DFT results

tetragonal GaPt6Ge (I-42m) by PBEsol → room-temperature resistivity 45.3 micro-ohm cm
Sc2InAlC (P4/mmm) by PBEsol → room-temperature resistivity 28.4 micro-ohm cm
monoclinic AlZnNi3Y (P2/m) by PBEsol → room-temperature resistivity 13.7 micro-ohm cm
Ti2Ru3AgAl2 (P4/mmm) by r²SCAN → room-temperature resistivity 16.4 micro-ohm cm
orthorhombic PtIr3Mo4 (Cmm2) by PBEsol → room-temperature resistivity 11.0 micro-ohm cm
tetragonal Ga6NiCa (P4/mmm) by PBEsol → room-temperature resistivity 13.9 micro-ohm cm
cubic Zn2CuHf (F-43m) by r²SCAN → room-temperature resistivity 16.7 micro-ohm cm
monoclinic Al3CaGe (Cm), same cell size and shape as CaGa3Ge by r²SCAN → room-temperature resistivity 33.0 micro-ohm cm
HfAuZn2 (F-43m), on the lattice of HfPdZn2 by PBEsol → room-temperature resistivity 25.3 micro-ohm cm
tetragonal PdTi2Zr (P4/mmm) by r²SCAN → room-temperature resistivity 40.9 micro-ohm cm
TaIr2Cu (P4/mmm) by r²SCAN → room-temperature resistivity 11.1 micro-ohm cm
rhombohedral PdBa2Ge (R3m) by r²SCAN → room-temperature resistivity 51.9 micro-ohm cm
hexagonal MoNbCN (P-6m2) by PBEsol → room-temperature resistivity 47.6 micro-ohm cm
tetragonal ZrPS (P4/nmm) by r²SCAN → room-temperature resistivity 38.9 micro-ohm cm
MoV2N (C2/m) by r²SCAN → room-temperature resistivity 25.8 micro-ohm cm
orthorhombic VTi2Ge6 (C222) by r²SCAN → room-temperature resistivity 22.6 micro-ohm cm
RuNi3Si8 (Pm-3m) by r²SCAN → room-temperature resistivity 15.0 micro-ohm cm
hexagonal Zn3Rh2IrZr3 (P-62m) by PBEsol (remark: doubtful) → room-temperature resistivity 131.8 micro-ohm cm
HfZrCu (P4/nmm) by PBEsol → room-temperature resistivity 28.0 micro-ohm cm
orthorhombic RhRu7 (Cmm2) by r²SCAN → room-temperature resistivity 9.7 micro-ohm cm
hexagonal Zn3Rh2La (P6/mmm) by PBEsol → room-temperature resistivity 20.8 micro-ohm cm
Ni3Si (Pm-3m) by PBEsol (remark: doubtful) → room-temperature resistivity 35.2 micro-ohm cm [observed: resistivity = 90 μΩ cm (295 K, upper end of the range 80–90 quoted in a review's table)]
TaWNb2C4 (Pmm2) by r²SCAN → room-temperature resistivity 73.0 micro-ohm cm
hexagonal GaTi4N2S (P-6m2) by PBEsol → room-temperature resistivity 28.1 micro-ohm cm
WMo2C3 (Amm2) by r²SCAN → room-temperature resistivity 10.7 micro-ohm cm
orthorhombic Ni3CoSi8 (Cmmm) by r²SCAN → room-temperature resistivity 7.2 micro-ohm cm
NbPdGa (I4mm) by PBEsol → room-temperature resistivity 14.5 micro-ohm cm
trigonal Mo2Nb2CN3 (P3m1) by r²SCAN → room-temperature resistivity 21.4 micro-ohm cm
LaLuS2 (P4/mmm) by PBEsol → room-temperature resistivity 23.8 micro-ohm cm
trigonal AuIr2Mg6 (P-3m1) by r²SCAN → room-temperature resistivity 18.0 micro-ohm cm
SrAgLiSi2 (I-4m2) by PBEsol → room-temperature resistivity 14.6 micro-ohm cm
tetragonal RuTi2Ta (P4/mmm), same cell size and shape as ZrTi2Ru by PBEsol → room-temperature resistivity 32.2 micro-ohm cm